Computed values

formula	symmetry	case	method	remark	result	measured
ZrTaSiGe	Pmmm, orthorhombic	pressure: 12 GPa	DFT (PBE)	-	distance from silicon to the furthest atom in its first coordination sphere 2.653 angstrom; (V − V$_0$)/V$_0$ -7.363 %	-
Rb$_4$MoS$_4$	P$\bar{4}$3m, cubic	-	optB88-vdW	doubtful: it includes the strain energy of another functional's geometry	heat of formation -1.19 eV/atom	-
RuNi$_2$Si$_6$	P$\bar{3}$m1, trigonal	-	PET-OMat-S (machine-learned potential)	-	heat of formation -0.35 eV/atom	-
EuSrHfZrO$_6$	F$\bar{4}$3m, cubic	pressure: 4 GPa	r2SCAN meta-GGA	-	net magnetic moment μ 0.70 μB/atom	-
D022 Ni3Ta	I4/mmm	-	PET-OMat-S (machine-learned potential)	-	volume per atom 12.3 Å^3/atom	volume = 12.26 Å³/atom (diffraction)
Sr$_2$PtSeO$_6$	C2/m, monoclinic	-	DFT (PBEsol)	-	crystallographic density D$_x$ 6.104 g/cm³; average nearest-neighbor distance ⟨d$_{NN}$⟩ 1.985 angstrom; cell parameter a 10.49 angstrom; cell length b 5.329 angstrom; length of lattice vector c 5.717 angstrom; conventional unit-cell parameter β 111.8 °	-
wurtzite AlSb	P6$_3$mc, hexagonal	-	DFT (PBEsol)	-	lowest Γ-point phonon frequency excluding acoustic modes (imaginary reported as negative) 44.20 cm⁻¹	-
Mo$_2$SSe$_3$	P$\bar{3}$m1, trigonal	-1.5% biaxial strain parallel to (0001)	DFT-LDA	-	hole effective mass (harmonic mean over directions) 1.046 m0; E(ε) − E(0) 6.842 meV/atom; mean in-plane stress σ$_∥$ (positive = tensile) -3.929 GPa	-
Ga$_8$N$_5$P$_3$	P3m1, trigonal	-1.5% biaxial strain parallel to (0001)	PET-OMAD-S+D3(BJ) (machine-learned potential)	-	E(ε) − E(0) 4.843 meV/atom; mean in-plane stress σ$_∥$ (positive = tensile) -3.747 GPa	-
In3Ga2AlSb6	P3m1	-	PET-MAD-S 1.6 (machine-learned potential)	-	G$_{Hill}$ 25.10 GPa; Hill-averaged Young's modulus 63.65 GPa; C$_{11}$ 81.52 GPa; C$_{12}$ 30.70 GPa; C$_{13}$ 22.98 GPa; C$_{33}$ 95.19 GPa	-
KNbSe$_3$	R3m, rhombohedral	pressure: 4.5 GPa	rSCAN	doubtful: the gap is so narrow that the bands may be crossed or inverted	calculated electronic band gap 0.04 eV	-
W$_3$MoO$_{12}$	P4, tetragonal	[001] axis strained uniaxially by -2%	SevenNet-0 (machine-learned potential)	-	E(ε) − E(0) 3.727 meV/atom; tension-positive uniaxial stress -4.410 GPa	-